First-principles data

formula & space group & case & method & remark & result & experiment \\
\hline
ZrMoS$_{4}$ & #187 & biaxially strained by +3% in the (0001) plane & GFN1-xTB (tight binding) & doubtful: it relaxed to a cell whose proportions differ from the given one's by over 8% & strain energy 18.18 meV atom⁻¹; average of the two in-plane principal stresses (tension taken as positive) 4.712 GPa & - \\
Ge2Si3 & C2/m & +1% biaxial strain in the (001) plane & HSE06@PBE & - & computed smallest direct gap 1.385 eV & - \\
Ta$_{3}$VS$_{10}$ & #25 & pressure: 4 GPa & optB88-vdW & - & mean atomic volume 21.1 Å³ per atom & - \\
ordered Mg$_{0.5}$Zn$_{0.5}$Te & #156 & biaxially strained by +2.4% in the (0001) plane & PBEsol & - & computed smallest direct gap 1.200 eV & - \\
TiPtSi & #62 & biaxially strained by +2% in the (010) plane & PET-MAD-S 1.6 (machine-learned potential) & without LO-TO splitting & maximum zone-center phonon frequency (no LO-TO splitting) 410 1/cm & - \\
CaFeOS & #47 & - & PBE & - & crystallographic density D$_{x}$ 3.542 g/cm3; avg. NN distance r$_{NN}$ 2.223 Å; unit-cell parameter a 3.783 Å; lattice parameter b 3.884 Å; length of lattice vector c 4.594 Å; avg. NN distance at the Fe site (4 neighbors) 2.119 Å & - \\
Sc$_{2}$S$_{2}$Se & #164 & - & PBE+D3(BJ) & - & heat of formation -1.53 eV/atom & - \\
BC8 Sn & - & uniaxial strain ∥ [001]: +1% & PET-MAD-S 1.6 (machine-learned potential) & - & strain energy 0.571 meV atom⁻¹; longitudinal stress in uniaxial tension (+) or compression (−) 0.559 GPa & - \\
MnB$_{2}$ & #191 & +6.75% [11$\bar{2}$0]/[0001] shear strain & SCAN & not the ground state & electronic DOS in a window of about ±0.2 eV centered on the Fermi energy 0.383 states/eV per atom; average electron speed at the Fermi level 4.258 10⁵ m/s; spin polarization near the Fermi level 3.79 %; highest spin moment of any atom 2.195 μ_B & unstrained MnB2 (P6/mmm): ordered moment 2.6 μB (for Mn, by neutron diffraction) \\
ordered Ge$_{0.75}$Si$_{0.25}$O$_{2}$ & #10 & uniaxial strain ∥ [001]: -1.6% & HSE06@PBE & - & computed smallest direct gap 3.740 eV & - \\
alpha-GeTe & - & - & PBEsol & - & G$_{H}$ 37.68 GPa; Hill Young's modulus E$_{H}$ 91.23 GPa; second-order elastic constant C$_{11}$ 112.5 GPa; second-order elastic constant C$_{12}$ 21.67 GPa; second-order elastic constant C$_{13}$ 34.51 GPa & shear modulus 23.4 GPa (ultrasonic pulse-echo time of flight), Young's modulus 50.9 GPa (resonant ultrasound spectroscopy at room temperature) \\
SnSi9 & I-4m2 & - & r2SCAN & doubtful: it includes the strain energy of another functional's geometry & heat of formation 0.06 eV/atom & - \\
Nb4S3Se5 & P3m1 & - & GFN1-xTB (tight binding) & - & lowest optical-branch frequency at the BZ center (negative for an imaginary mode) -29.94 1/cm & - \\
WC-type TaC & - & - & PBE & - & electronic DOS in a window of about ±0.2 eV centered on the Fermi energy 0.839 states/eV per atom; average electron speed at the Fermi level 3.635 10⁵ m/s & - \\
ZrSnS$_{2}$Se$_{2}$ & #156 & uniaxial strain ∥ [1$\bar{1}$00]: -2% & PBE+D3(BJ) & - & mean atomic volume 23.3 Å³ per atom & - \\
ordered Na$_{0.25}$K$_{0.75}$H & #47 & - & PET-OMat-S (machine-learned potential) & - & bulk modulus 15 GPa & - \\